Simulation summary

GGA-PBEsol run on Ga₂InAs₃ in #119, ε_biax = +1.6% in the (001) plane finished: volume per atom = 24.9 Å³ per atom
MACE-MPA-0 (machine-learned potential) run on Ta3VO10 in Pm (remark: without LO-TO splitting) finished: top zone-centre optical mode = 897 cm^-1
GGA-PBEsol run on InAlN2 in P3m1, +1.5% uniaxial strain along [1-100] finished: average strain perpendicular to the loading direction = -0.397 %
PBEsol+D3 run on kyanite (Al₂SiO₅), pressurized to 1.5 GPa finished: hole effective mass m_h* harmonically averaged over directions = 2.396 m0
WC run on L12 GaFe₃ finished: density of electronic states g(E) within roughly 0.2 eV on either side of the Fermi level = 0.543 states/eV per atom, Fermi-surface average of v_F = 2.578 10⁵ m/s, spin polarization near the Fermi level = -4.88 %, maximum local spin moment = 2.282 μB; vs measured: GaFe3 (Fm-3m): ordered moment = 2.5 μB (for Fe)
HSE run on SnSi₂Ge₃ in #119, shear strain of +1.2% between the [100] and [001] directions finished: calculated bandgap = 0.73 eV
AM05 run on α-PbO2-type tin dioxide finished: volume per atom = 12.3 Å³ per atom; vs measured: SnO2 (P42/mnm): volume = 11.97 Å³/atom (diffraction)
MACE-MPA-0 (machine-learned potential) run on gamma-CuTi-type AgZr (remark: doubtful: it relaxed to a cell whose proportions differ from the given one's by over 8%; without LO-TO splitting) finished: top zone-centre optical mode = 202 cm^-1
HSE06@PBE run on ordered MoS₀.₅Se₁.₅, isolated sheet finished: calculated minimum direct band gap = 1.934 eV
LDA run on ordered Y₃In₀.₅Ga₀.₅N₄ in #12, uniaxially strained by -1.6% along [010] finished: hole effective mass m_h* harmonically averaged over directions = 0.454 m0, strain energy per atom = 2.763 meV per atom, σ_uniaxial (tensile > 0) = -4.197 GPa
r²SCAN run on ZnPbSSe in P3m1, at 1.5 GPa finished: unit-cell parameter a = 4.008 angstrom, c-axis lattice parameter = 7.845 angstrom, ρ_calc = 5.836 g/cc, ⟨d_NN⟩ = 2.485 angstrom, average of the 4 shortest interatomic distances from the Pb site = 2.863 angstrom
GGA-PBE run on AgAl in #12, ε_biax = -0.5% in the (100) plane finished: density of electronic states g(E) within roughly 0.2 eV on either side of the Fermi level = 0.367 states/eV per atom, Fermi-surface average of v_F = 9.302 10⁵ m/s, strain energy per atom = 0.192 meV per atom, mean in-plane stress σ_∥ (positive = tensile) = -0.417 GPa